DFT results

## the gas-phase ion-pair formation e⁻ + AlH2(iPr) → AlH2⁻ + iPr⁺ + e⁻
PBE0-D3(BJ)//ωB97X-D3(BJ) results
remark: not checked against measurements
minimum energy thermochemically required for the reaction at 0 K: 9.20 eV

## bare (110) face of NiAl, surface Ni atom (bonded to 6 Al and 4 Ni, and to Mo of the adsorbate; 0.3 Å below the adsorbate-free surface's top heavy atom) beside intact adsorbed MoO2Cl2, surface coverage 1.08 nm⁻²
r2SCAN+rVV10 results
min. Ni-Al bond distance: 2.32 Å
Ni-Al bond length (max): 2.66 Å
length of the shortest nickel–nickel bond: 2.65 Å
upper end of the Ni–Ni bond-length range: 3.03 Å
bond length between surface Ni and adsorbate Mo: 2.23 Å

## reduced-density amorphous InGaZnO4 (ρ = 4.75 g cm⁻³), O atom (bonded to 1 In, 1 Ga and 1 Zn; 2.78 Å from the defect) at an O vacancy (charge +2; the missing O was bonded to 1 In, 1 Ga and 1 Zn; nearest metals Zn at 1.9 Å, In at 2.2 Å, Ga at 2.5 Å, Ga at 3.2 Å and Ga at 3.3 Å)
r²SCAN results
remark: not checked against measurements; a learned potential made the glass; without the cell's charged background, about 0.2 eV higher per unit of positive charge; with the core hole its sign may differ
initial-state oxygen 1s core-electron binding energy minus its mean value in the film without defects: 0.24 eV
O 1s binding energy shift in the initial-state approximation, relative to the same atom without the defect: 0.84 eV

## single H adatom on the Mo(110) surface
r2SCAN+rVV10 results
adatom–Mo bond length (shortest) at the most stable site: 1.93 Å
height above the topmost atom of the clean surface at the most stable adsorption site: 1.12 Å
Bader charge at the preferred adsorption site: -0.50 e
magnitude of the Hirshfeld atomic spin population N↑ − N↓ of the adatom at the minimum-energy site: 0.00 Bohr magnetons

## CH3CH2CH2 on (131)-oriented C54 TiSi2 with a mixed Si/Ti terminating layer (crystal axes chosen so that a < b < c)
RPBE//rev-vdW-DF2 results
remark: the same calculation in rev-vdW-DF2 missed its lab check
ΔE_f [CH4(g)/H2(g) reference]: 2.20 eV

## SiO2(101) (α-cristobalite, 4.9 single silanols/nm²), band of the bend of OH bonded to Si (mixed with the motion of the slab's own bonds; Si-O stretch of OH bonded to Si; 2 modes per cell) at the reacting site before the step O-H* + GaMe3 → O-GaMe2* + CH4, 1.6 nm² surface cell
r2SCAN+rVV10 results
relative weight of the specified vibration in the band: 54 %

## polar o-phase (Pca21) HfO2 (110) film with 8 layers of metal ions and vacuum on both sides, P ∥ c, 2 × (O → 2 F) per face, 36 Å² cell
PBEsol on r2SCAN+rVV10 geometries results
remark: not checked against measurements
surface formation energy (mean of both faces, relative to the crystal and free HF and H2O at 0 K): -0.41 J m⁻²
E − E_ref (ref.: bulk monoclinic P21/c with isolated HF and H2O at 0 K): -55.2 meV per cation
total energy of the corresponding bulk phase relative to the bulk m-phase (P21/c): 60.0 meV per cation
substitution energy per O replaced with 2 F, relative to the clean slab, with HF as reactant and H2O as by-product (negative if exothermic): -2.376 eV
absolute value of the vacuum-level discontinuity across the film: 0.01 eV

## wolfram [Im-3m], uniaxial tension along [100] superimposed on a constant hydrostatic tensile stress of 2 GPa, other stress components relaxed, stress and strain relative to the hydrostatic state
GGA-PBEsol results
remark: not checked against measurements
ideal tensile strength (first maximum of the true stress): 29.4 GPa
engineering strain corresponding to the ideal tensile strength: 15 %

## V2B3 [Cmcm]
r²SCAN results
lattice parameter along the a axis: 3.0221 Å
length of lattice vector b: 18.3334 Å
cell parameter along the c axis: 2.9694 Å
measured: a = 3.06, b = 18.429, c = 2.984 Å (diffraction, on the paper's own axes)

## N at the Σ5 (310)[001] symmetric tilt grain boundary in fcc Cu, interstitial, 2.47 solute atoms per nm²
r²SCAN results
shortest N-Cu contact: 1.93 Å
QTAIM (Bader) atomic charge of the N solute: -1.25 e
additional expansion perpendicular to the boundary plane vs. the clean boundary: 0.16 Å

## amorphous-phase Si2N2O, one Ar atom, passing through a ring of 6 Si, 5 N and 1 O at one periodic cell's bottleneck, centred 1.56 Å from the nearest atom of the undisturbed structure, closest contact 2.23 Å between Ar of the gas and O of the glass
r2SCAN on r2SCAN+rVV10 geometries results
remark: not checked against measurements; a learned potential made the glass; counted from a lower form of the glass
activation energy for diffusion, from the most stable site to the top of the easiest path through the glass: 5.88 eV

## encounter complex of RhCl3 and HI en route to the oxidative-addition product RhHCl3I in the gas phase, multiplicity = 1
ωB97X-D3(BJ) results
scissile I–H bond distance: 1.61 Å
iodine-hydrogen bond order from Mayer analysis for the bond that the reaction breaks: 0.96
Rh-I internuclear distance for the bond formed in going from reactants to products: 2.67 Å
MBO of the Rh–I bond that forms in the reaction: 0.55
Rh-H internuclear distance for the bond formed in going from reactants to products: 3.38 Å
MBO of the Rh–H bond that forms in the reaction: 0.00

## bare (0001) face of ruthenium, reaction HfCp(NMe2)3 → C11H22HfN3* + H* (by C-H scission; HfCp(NMe2)3 = (cyclopentadienyl)tris(dimethylamido)hafnium) at a full inhibitor layer of benzotriazole (bound by benzotriazole → C6H5N3*; 1.9 per nm²), less one molecule per cell,, surface cell area 1.57 nm²
r2SCAN+rVV10 results
remark: a spectator ligand has slipped on or left its metal
Bader partial charge on the reacting Ru atom in the transition-state structure: 0.06 e
Bader partial charge on the reacting C atom in the transition-state structure: 0.23 e
Bader partial charge on the reacting H atom in the transition-state structure: -0.06 e

## gas-phase proton-transfer reaction Al(C2H5)3 + HCl → Al(C2H5)2Cl + C2H6
PW6B95-D3(BJ)//ωB97X-D3(BJ) results
enthalpy change of the reaction at 298 K: -188.1 kJ/mol

## gas-phase dissociation Mo(vinyl)F5⁺ (rearranged) → MoF5 + C2H3⁺
ωB97M-V//ωB97X-D3(BJ) results
remark: not checked against measurements; far from the other functionals
energy change on dissociation at 0 K: 1.57 eV

## one Cl atom replacing one O atom in amorphous In-Ga-Zn oxide (In:Ga:Zn atomic ratio 1:2:1), O site with Ga–O = 1.86 Å and In–O = 2.06, 2.16 Å before defect formation, E_F = E_CBM, chemical potentials from ½Cl2 and ½O2
r²SCAN results
remark: a learned potential made the glass; not checked against measurements; one site in one model; may include the glass's own relaxation; the ion has left its site, so it's more like an interstitial near a neutral vacancy
defect formation energy E^f[X^q] for q = -1: 2.28 eV

## amorphous 3:1:1 indium-gallium-zinc oxide, 42 In atoms, sample 1, generated by quenching, no defect introduced
r2SCAN with semicore states results
remark: such values missed their lab check, which had only other elements; a learned potential made the glass
mean absolute ¹¹⁵In quadrupolar coupling constant C_Q over all sites: 202 MHz
average absolute ¹¹⁵In NQCC (C_Q) across the 21 sites bonded to 5 O atoms: 199 MHz
average absolute ¹¹⁵In NQCC (C_Q) across the 20 sites bonded to 6 O atoms: 198 MHz

## a-Al2O3 with OH coverage of 7.2 nm⁻², C atom (bonded to 4 C) of intact adsorbed tBuCOOH, surface coverage 0.90 nm⁻²
HSE06 ΔSCF on r2SCAN+rVV10 geometries results
remark: one small patch, and a learned potential made the glass; the surface is metastable, as it has a lower form
C 1s core-electron binding energy (CEBE) from the adsorbate-free substrate's vacuum level on a scale anchored to one measured line: 291.42 eV

## the aqueous equilibrium [Bi(H2O)8]³⁺ + C6H4O2²⁻ ⇌ [Bi(C6H4O2)(H2O)3]⁺ + 5 H2O, ligand, in any protonation state: catecholate
r2SCAN-D4/SMD//B3LYP-D4 with no outer waters results
remark: the same calculation in ωB97M-V/SMD missed its lab check; the method's mean absolute error on like measurements is 8.8 log units
binding constant expressed as log10 K at 25 °C: 40.8

## β-Si3N4(0001) functionalized with NH2 at 6.0/nm² and NH at 6.0/nm², band of the torsion of NH2 bonded to Mo (one mode per cell) at the reacting site after the step N-MoCl4* + NH3 → N-MoCl3(NH2)* + HCl (earlier: MoCl5 binds at N-H and loses Cl as HCl; one surface proton had also moved), 1.5 nm² surface cell
GGA-PBEsol results
remark: such values missed their lab check in r2SCAN+rVV10; the product may have lower forms; less sure, as it couples to atoms that were held
harm. freq.: 522 cm^-1

## amorphous WO3 with 4.1 OH per nm² (a model of tungsten's native oxide), reaction Ru(dmbd)(CO)3 → Ru(dmbd)(CO)2* + CO (Ru(dmbd)(CO)3 = tricarbonyl(2,3-dimethylbutadiene)ruthenium), 1.46 nm² cell, gas at 10 Pa
transition-state theory on optB88-vdW//r2SCAN+rVV10 results
remark: r2SCAN+rVV10 missed its lab check on sticking probabilities; a lower path may exist; one patch of a glass that a learned potential made
Arrhenius activation energy of the surface reaction starting from the adsorbed state at 250 °C: 1.52 eV
log10(k/s⁻¹) from the adsorbed state at 250 °C: -1.2
log10 k_r (reverse reaction, k_r in s⁻¹) at 250 °C: 11.4
log10 of the reactive sticking probability at 250 °C: -10.9

## polar-face SiO2/4H-SiC structure with one Si atom near the interface replaced by C, 0.8 Å into the 4H-SiC from interface 1, the Si face, (0001), of 4H-SiC against SiO2, at a site bonded to 3 C + 1 O
TASK results
remark: one site in one model; not converged with the cell's size; the same calculation in HSE06 missed its lab check
Fermi level above the 4H-SiC VBM at which charge states 0 and -2 have equal formation energy: 2.56 eV

## In2O3 with an amorphous structure, O atom (bonded to 4 In; 3.31 Å from the defect) at an O vacancy (charge 0; the missing O was bonded to 4 In; nearest metals In at 1.8 Å, In at 2.0 Å, In at 2.6 Å, In at 3.0 Å and In at 3.7 Å)
r²SCAN results
remark: not checked against measurements; a learned potential made the glass; it may ionize in a larger cell; with the core hole its sign may differ
initial-state oxygen 1s core-electron binding energy minus its mean value in the film without defects: 0.28 eV
O 1s binding energy shift in the initial-state approximation, relative to the same atom without the defect: 0.03 eV

## a free-standing (111) film of 4 cation layers cut from polar orthorhombic (Pca21) ZrO2, polar axis c, with 1 × (F⁻ added on the positive face and O replaced by F on the negative face) per 46 Å² cell
r2SCAN+rVV10 results
remark: not checked against measurements
expansion (+) or contraction (−) of the 1–2 cation layer spacing relative to bulk (numbering starts at the face the polarization points toward): 0.1 %
expansion (+) or contraction (−) of the 2–3 cation layer spacing relative to bulk (numbering starts at the face the polarization points toward): 0.0 %
expansion (+) or contraction (−) of the 3–4 cation layer spacing relative to bulk (numbering starts at the face the polarization points toward): -0.4 %